DFT results

LiCrGeO4 (space group Imma); r²SCAN; mean atomic volume: 9.9 Å^3/atom
TlMoO4 (space group I41/a); HSEsol; formation energy from the elements: -1.47 eV/atom
Mn7SiO16 (space group P2/c); r²SCAN+U; formation energy from the elements: -1.95 eV/atom
RhTe2I (space group Pca21); PBE+D3; net spin moment: 0.00 μB/atom
Na3LaAl2P4 (space group P2/c); HSE; theoretical smallest direct gap: 1.99 eV
LaTe2S (space group Cmcm); optB86b-vdW; formation energy from the elements: -1.35 eV/atom
BaCdZn (space group Pnma); r²SCAN; formation energy from the elements: -0.28 eV/atom
AgPS3 (space group C2/m); r²SCAN+D4; theoretical band gap: 1.58 eV
CsLu2BiSe6 (space group Cm); HSE06+D3; mean atomic volume: 28.6 Å^3/atom
ZnSiAs2 (space group Pna21); HSE; theoretical smallest direct gap: 1.88 eV; vs measured: ZnSiAs2 (chalcopyrite, I-42d): smallest direct gap = 2.13 eV (298 K)
KAg3Se2 (space group P-3m1); HSE; mean atomic volume: 31.7 Å^3/atom; vs measured: KAg3Se2 (C2/m): volume = 23.98 Å³/atom (diffraction)
Pb2ThXeO4 (space group P4/mmm); r²SCAN+rVV10; mean atomic volume: 22.5 Å^3/atom
P8Cl (space group C2/m); r²SCAN+rVV10; theoretical band gap: 0.82 eV
Na2CaZn3As4 (space group Imm2); PBEsol, quasi-harmonic to first order; PBEsol coefficient of linear thermal expansion (CLTE) at 300 K, averaged over the three axes: 22.7 ppm/K; Grüneisen γ (PBEsol, 300 K): 1.53; PBEsol thermal pressure coefficient at 300 K: 3.02 MPa/K
CsNa2As (space group Fm-3m); HSE; theoretical smallest direct gap: 1.22 eV
Na2ZrGeSe4 (space group P2/c); r²SCAN+rVV10; net spin moment: 0.00 μB/atom